Computed values

| formula | space group | system | lab value | theory | remark | result |
|---|---|---|---|---|---|---|
| β′-AuZn | - | - | - | PBE | doubtful | mean Fermi velocity 16.09 10⁵ m/s |
| wurtzite boron monophosphide | P6₃mc | - | BP (F-43m): volume = 11.77 Å³/atom (diffraction) | PET-OMAD-S (machine-learned potential) | - | volume 11.6 Å³ per atom |
| α-ThSi2-type LaSi2 | I41/amd | - | - | PBEsol | - | bulk modulus 86 GPa |
| WMoGeSi | Pmm2 | - | - | LDA | - | density of states within about 0.2 eV of the Fermi level 0.353 states/eV per atom; mean Fermi velocity 4.249 10⁵ m/s |
| molybdenum diboride | P6/mmm | fixed VB₂ cell | - | PBE | - | density of states within about 0.2 eV of the Fermi level 0.390 states/eV per atom; mean Fermi velocity 7.697 10⁵ m/s |
| Si₂P₂O | Cmc2₁ | - | - | PET-OMAD-S (machine-learned potential) | - | volume 18.2 Å³ per atom |
| CdBa | Pm3̄m | - | - | PET-OMAD-S (machine-learned potential) | without LO-TO splitting | highest zone-center phonon 89 cm⁻¹ |
| B2 CoAl | Pm-3m | - | a = 2.86 Å, density = 6.04 g/cm³ | PBEsol | - | lattice constant a 2.822 Å; density 6.350 g/cm³; mean distance to the nearest neighbour 2.444 Å; shortest distance from Al to its first shell of neighbours 2.444 Å; longest distance from Al to its first shell of neighbours 2.444 Å |
| AgRhRu₂ | P3m1 | - | - | PBEsol | - | lattice constant a 2.700 Å; lattice constant c 8.989 Å; density 12.08 g/cm³; mean distance to the nearest neighbour 2.628 Å |
| cubic lithium iodide | - | - | LiI (Fm-3m): highest zone-centre phonon = 144 cm⁻¹ (film, far-infrared transmission) | PBEsol | without LO-TO splitting | highest zone-center phonon 161 cm⁻¹ |
| vacancy-ordered double perovskite Cs2PbCl6 | Fm-3m | - | volume = 31.57 Å³/atom (diffraction) | PET-OMAD-S (machine-learned potential) | - | volume 31.5 Å³ per atom |
| zinc-blende gallium monoarsenide | F4̄3m | (001) biaxial strain, ε = +3% | unstrained GaAs (zincblende, F-43m): bulk modulus = 77 GPa | PBEsol | - | bulk modulus 60 GPa |
| ordered PbTe₀.₅Se₀.₅ | P4/mmm | - | - | PET-OMAD-S (machine-learned potential) | doubtful: the cell and its end members may not have kept one structure | energy of mixing from PbSe and PbTe in the Fm-3m structure 29.93 meV/atom |
| CaPtO₂ | R3̄m | - | - | PBEsol | - | calculated band gap 0.00 eV |
| CuAu-ordered Ga2PAs | P-4m2 | +2.25% biaxial strain in the (001) plane | - | PBE+D3 | - | volume 22.7 Å³ per atom |
| Ru4GeSi3 | R3 | - | - | PET-OMAD-S (machine-learned potential) | - | bulk modulus 189 GPa |
| B1 calcium monotelluride | - | (111) biaxial strain, ε = -3% | unstrained CaTe (NaCl type, Fm-3m): bulk modulus = 42 GPa (mean cation polyhedral modulus, equals crystal's by symmetry) | PBEsol | - | bulk modulus 47 GPa |
| Heusler ZrCu2Al | Fm-3m | - | - | PET-OMAD-S (machine-learned potential) | without LO-TO splitting | highest zone-center phonon 255 cm⁻¹ |
| Sn₆YLa | Fm3̄m | - | - | r2SCAN | - | density of states within about 0.4 eV of the Fermi level 0.506 states/eV per atom |
| boron nitride | P6̄m2 | - | optical gap = 6.04 eV (deep-UV cryogenic micro-photoluminescence of the exciton) | rev-vdW-DF2 | - | calculated band gap 4.29 eV |
| RbNa2 | P-3m1 | - | - | MACE-MPA-0 (machine-learned potential) | - | volume 53.0 Å³ per atom |
| Al₃Cu₂ | P3̄m1 | (0001) biaxial strain, ε = +1% | - | rVV10 | - | density of states within about 0.2 eV of the Fermi level 0.296 states/eV per atom; energy relative to the unstrained cell 2.190 meV/atom; mean in-plane stress, positive in tension 2.229 GPa |
| KSe₃Br | R3m | - | - | HSE06@PBE | - | calculated smallest direct gap 2.184 eV |
| w-aluminium nitride | - | - | band gap = 5.9 eV | GLLB-SC | - | calculated smallest direct gap 6.460 eV |
| wurtzite ZnS | P63mc | +3% biaxial strain in the (0001) plane, other dimensions held | unstrained ZnS (P63mc): hole mass = 1.4 m_e (along c, top) | PBEsol+D3(BJ) | - | hole mass (harmonic mean over directions) 0.394 m_e; energy relative to the unstrained cell 18.98 meV/atom; mean in-plane stress, positive in tension 5.183 GPa |
| NiCoGe₂ | P4/mmm | fixed CoNiSi₂ cell | - | LDA | - | density of states within about 0.2 eV of the Fermi level 0.571 states/eV per atom; mean Fermi velocity 4.368 10⁵ m/s |
| Al₂CaGe₂ | P3̄m1 | - | - | AM05 | - | formation energy -0.38 eV per atom |
| ScInAlN3 | P3m1 | - | - | PET-OMat-S (machine-learned potential) | - | formation energy -0.88 eV per atom |
| dinickel silicide | I4/mmm | fixed Pt₂Si cell | - | PBEsol | - | mean distance to the nearest neighbour 2.463 Å; mean distance from the Ni site to its 10 nearest neighbours 2.691 Å |
| B2 AlIr | - | - | - | r2SCAN | doubtful | density of states within about 0.2 eV of the Fermi level 0.207 states/eV per atom |
| Sn₂NiCo | P4/mmm | - | - | PBEsol | - | formation energy 0.03 eV per atom |
| Nb₃HfN₄ | P6̄m2 | - | - | LDA | - | density of states within about 0.2 eV of the Fermi level 0.183 states/eV per atom |